First-principles data

At the DFT (PBE) level, HfTaN₂(11-20) (#187) (9.1 Å film) shows a work function of 4.10 eV.
At the DFT (PBE) level, the Bi_Sc⁰ defect (site 1 of 2) in Sc₂BiFeO₆ (#146) (40-atom cell) shows a mean outward NN displacement Δr around the defect of 0.173 Å and a maximum host-atom displacement of 0.273 Å.
At the PET-OMat-S (machine-learned potential) level, Hf2TaNbWC5 (Cm) shows a formation energy from the elements of -0.63 eV/atom.
According to DFT (PBE), the (001) surface of ZrS2 (P21/c) (9.3 Å film) (remark: doubtful: it includes the strain energy of another functional's geometry) has an E_surf of 0.81 J/m^2.
At the WC level, Pt2GeSi (Pmn21) (remark: doubtful: it includes the strain energy of another functional's geometry) shows a formation energy from the elements of -0.55 eV/atom.
According to PET-OMat-S (machine-learned potential), SrBiSbO₆ (#149) has a V/N of 15.9 Å^3/atom.
At the PET-OMat-S (machine-learned potential) level, CoWP (#62) shows a V/N of 12.2 Å^3/atom.
At the PET-OMat-S (machine-learned potential) level, the Cu_Zn defect (site 5 of 5) in Mg₂Zn₅O₇ (#160) (1 in 15) shows a ΔE_sub of 2.47 eV.
According to DFT (PBE), a neutral In-on-Al antisite in InGaAlSb3 (P3m1) (24-atom cell) has a mean outward NN displacement Δr around the defect of 0.114 Å and a maximum host-atom displacement of 0.149 Å.
According to DFT (PBE), Ga₂AlNP₂(010) (#8) (3.7 Å film) has an E_surf of 0.54 J/m^2.
According to PET-OMat-S (machine-learned potential), TiPtSi₂ (#26) has a bulk modulus K of 137 GPa.
At the LAK level, a neutral H interstitial in Ti5SiN8 (I-4) (28-atom cell) (remark: doubtful) shows a net spin magnetisation per cell of 0.432 μB and a maximum atom-resolved spin moment of 0.072 μB.
According to DFT-LDA, a free-standing 2D crystal of SnPb₃S₂Se₂ (remark: doubtful) has an EA of 3.49 eV.
At the DFT (PBE) level, fcc iron (#225) shows a V/N of 10.5 Å^3/atom. As measured, it has a volume of 11.89 Å³/atom (diffraction).
According to DFT (PBE), a sheet of HfSSe (P3m1) (5 layers) has an EA of 5.19 eV.
According to MACE-MPA-0 (machine-learned potential), ordered NiSn₀.₁₂₅Ge₀.₁₂₅Si₀.₇₅ (#38) (remark: doubtful: it relaxed to a cell whose proportions differ from the given one's by over 8%) has a V/N of 12.4 Å^3/atom.